Computed values

r2SCAN predicts that NbSi (space group Cmcm) has a volume of 15.3 Å³/atom. r2SCAN predicts that AgScSe2 (space group P-3m1) has a volume of 21.8 Å³/atom. r2SCAN predicts that Co8Pt3 (space group C2/m) has a volume of 12.2 Å³/atom. r2SCAN predicts that LaGaSe2 (space group R-3m) has a volume of 29.7 Å³/atom. r2SCAN+rVV10 gives LaGeSe3 (space group P21/c) a volume of 26.6 Å³/atom. Measurements on Y4Si2O7S3 (I41/amd) find a volume of 14.46 Å³/atom (100 K, diffraction). r2SCAN gives Y4Si2O7S3 (space group I41/amd) a volume of 14.5 Å³/atom. r2SCAN predicts that Ca3IrSi3 (space group Imm2) has a volume of 22.8 Å³/atom. r2SCAN gives SrMg2Pd (space group Cmcm) a volume of 25.3 Å³/atom. r2SCAN+rVV10 gives CsLiZnS2 (space group I-4m2) a volume of 22.6 Å³/atom. PBE0 gives In2SiO5 (space group Pnnm) a volume of 14.3 Å³/atom. r2SCAN gives MgRu2P (space group Cmcm) a volume of 14.3 Å³/atom. r2SCAN predicts that Lu2Se3 (space group Fddd) has a volume of 27.1 Å³/atom.